{"compound": "RuCoNi", "space_group": "P21/m", "system": "+1.5% biaxial strain in the (100) plane", "method": "PBE", "magnetic moment [μB/atom]": 0.53}
{"compound": "monoclinic iron dichloride", "space_group": "C2/m, no. 12", "system": "uniaxially strained by +1% along [010]", "method": "PBEsol", "remark": "not the ground state", "magnetic moment [μB/atom]": 0.00, "experimental value": "unstrained FeCl2 (R-3m): saturation moment per atom 1.467 μB (single crystal, in a saturating field, 4.2 K, saturation magnetisation above the metamagnetic transition)"}
{"compound": "cubic Ni3Pd", "space_group": "Fm-3m, no. 225", "method": "LDA", "magnetic moment [μB/atom]": 0.46, "experimental value": "Ni0.75Pd0.25 (alloy, Fm-3m): saturation moment per atom 0.59 μB"}
{"compound": "trigonal chromous bromide", "space_group": "P-3m1, no. 164", "method": "r2SCAN", "magnetic moment [μB/atom]": 1.33}
{"compound": "tetragonal Mn3PtN", "space_group": "P-4m2, no. 115", "method": "HSE06", "magnetic moment [μB/atom]": 0.00}
{"compound": "CdCrSe2", "space_group": "R3m", "system": "-2% uniaxial strain along [11-20]", "method": "PBEsol", "magnetic moment [μB/atom]": 1.00}
{"compound": "C14 ZrMn2", "method": "WC", "remark": "doubtful", "magnetic moment [μB/atom]": 0.31}
{"compound": "cubic Pr2CdTiO6", "space_group": "Fm-3m, no. 225", "system": "in the unit cell of Pr2CoTiO6", "method": "PBEsol", "remark": "doubtful", "magnetic moment [μB/atom]": 0.40}